{"formula": "Bi2OS2", "sg": "No. 129", "xc": "PET-OMat-S+D3(BJ) (machine-learned potential)", "remark": "without LO-TO splitting", "highest optical phonon frequency at Γ [cm^-1]": 470}
{"formula": "B2 TiRu", "sg": "Pm-3m", "xc": "PBEsol+SOC", "density of states within about 0.2 eV of the Fermi energy [states/eV per atom]": 0.253}
{"formula": "LaYV2O8", "sg": "No. 119", "xc": "r2SCAN-L", "remark": "doubtful", "directional harmonic mean hole mass ⟨1/mh*⟩⁻¹ [mₑ]": 4.333}
{"formula": "GaAl6As5Bi2", "sg": "No. 160", "xc": "r2SCAN", "frequency of the lowest Γ-point optical mode (negative values denote imaginary frequencies) [cm^-1]": 27.45, "κl,avg (300 K) [W m⁻¹ K⁻¹]": 17.89, "phonon thermal conductivity κph in the plane normal to c at room temperature [W m⁻¹ K⁻¹]": 23.43, "κph ∥ c at room temperature [W m⁻¹ K⁻¹]": 6.811, "isotopically pure lattice thermal conductivity κ_pure at room temperature, averaged over x, y and z [W m⁻¹ K⁻¹]": 17.95}
{"formula": "Mg2ZnN2", "sg": "No. 139", "case": "(100) in-plane biaxial strain of -2.4%", "xc": "SevenNet-l3i5+D3(BJ) (machine-learned potential)", "strain energy [meV per atom]": 13.92, "half-trace of the in-plane stress tensor (compression negative) [GPa]": -8.198}
{"formula": "VRh2Ir", "sg": "No. 123", "xc": "PBEsol", "remark": "without LO-TO splitting", "highest optical phonon frequency at Γ [cm^-1]": 234}
{"formula": "Ta2Al3Sn", "sg": "No. 69", "xc": "LDA", "remark": "doubtful: it includes the strain energy of another functional's geometry", "enthalpy of mixing ΔH_mix from the I4/mcm end members TaSn2 and TaAl2 [meV per atom]": -16.48}
{"formula": "CuAl3P2Se2", "sg": "No. 115", "xc": "PET-OMat-S+D3(BJ) (machine-learned potential)", "C44 [GPa]": 47.99, "Poisson's ratio (Hill)": 0.300, "polycrystalline P-wave velocity [km s⁻¹]": 5.948, "transverse sound velocity vt of the polycrystalline aggregate [km s⁻¹]": 3.179, "θD from the mean sound velocity [K]": 384.9}
{"formula": "NaGeSb", "sg": "No. 186", "case": "(0001) in-plane biaxial strain of -1%", "xc": "HSEsol+SOC", "calculated minimum direct energy gap [eV]": 1.245, "strain energy [meV per atom]": 1.602, "half-trace of the in-plane stress tensor (compression negative) [GPa]": -0.960}
{"formula": "Be4S3O", "sg": "No. 215", "xc": "r2SCAN", "formation energy from the elements [eV per atom]": -1.48}
{"formula": "ZrVSn", "sg": "No. 139", "xc": "PET-MAD-S 1.6 (machine-learned potential)", "formation energy from the elements [eV per atom]": -0.35}
{"formula": "L21 MnFe2Ga", "xc": "PBEsol", "remark": "not the ground state; without LO-TO splitting", "highest optical phonon frequency at Γ [cm^-1]": 287}
{"formula": "Ga4As3Bi", "sg": "No. 215", "xc": "PET-OMAD-S (machine-learned potential)", "polycrystalline P-wave velocity [km s⁻¹]": 4.006, "transverse sound velocity vt of the polycrystalline aggregate [km s⁻¹]": 2.273, "θD from the mean sound velocity [K]": 258.1}
{"formula": "CdGa2SiO6", "sg": "R3", "xc": "r2SCAN", "remark": "doubtful", "directional harmonic mean hole mass ⟨1/mh*⟩⁻¹ [mₑ]": 2.010}
{"formula": "D022 TiAl3", "xc": "EAM (force field)", "remark": "doubtful: it relaxed to a cell whose proportions differ from the given one's by over 8%", "average volume per atom [Å³ per atom]": 17.1}
{"formula": "alpha-ZnP2", "sg": "P43212", "lab value": "smallest direct gap = 2.46 eV (optical spectra)", "xc": "EV93", "calculated minimum direct energy gap [eV]": 1.823}
{"formula": "CsCl-type RuAl", "lab value": "Poisson's ratio = 0.28 (polycrystal, experimental column of Table 8)", "xc": "r2SCAN", "ω_max(Γ) of the simulation cell [cm^-1]": 361.5, "Poisson's ratio (Hill)": 0.275, "polycrystalline P-wave velocity [km s⁻¹]": 6.896, "transverse sound velocity vt of the polycrystalline aggregate [km s⁻¹]": 3.844, "θD from the mean sound velocity [K]": 538.3}
{"formula": "MoTe2", "sg": "No. 187", "lab value": "MoTe2 (2H, P63/mmc): band gap = 1.0 eV", "xc": "r2SCAN+rVV10", "calculated energy gap [eV]": 0.94}
{"formula": "ordered Ge0.5Sn0.5", "sg": "No. 51", "case": "in the SiSn lattice", "xc": "HSE06", "density of states within about 0.2 eV of the Fermi energy [states/eV per atom]": 0.020}
{"formula": "Hf2TaSn", "sg": "No. 40", "xc": "PET-OMat-S (machine-learned potential)", "arithmetic mean of the Voigt and Reuss shear moduli [GPa]": 32.00, "Hill-averaged Young's modulus [GPa]": 88.15, "ω_max(Γ) of the simulation cell [cm^-1]": 203.6, "enthalpy of mixing ΔH_mix from the Pm-3n end members Hf3Sn and Ta3Sn [meV per atom]": 24.08, "Poisson's ratio (Hill)": 0.378, "polycrystalline P-wave velocity [km s⁻¹]": 3.517}
{"formula": "Ti3MoC2N2", "sg": "No. 65", "xc": "AM05", "density of states within about 0.2 eV of the Fermi energy [states/eV per atom]": 0.342}
{"formula": "Ta2O5", "sg": "No. 59", "case": "at 5 gigapascals", "lab value": "Ta2O5 (Amm2) at ambient pressure: band gap = 4.0 eV (powder, diffuse reflectance)", "xc": "PBEsol", "calculated minimum direct energy gap [eV]": 2.702}
{"formula": "Sc4S3O3", "sg": "C2", "xc": "PBEsol", "frequency of the lowest Γ-point optical mode (negative values denote imaginary frequencies) [cm^-1]": 53.85}
{"formula": "NaSc2NbO6", "sg": "No. 146", "xc": "PBEsol", "remark": "doubtful: two programs disagree under PBEsol", "conduction-band effective mass [mₑ]": 2.52}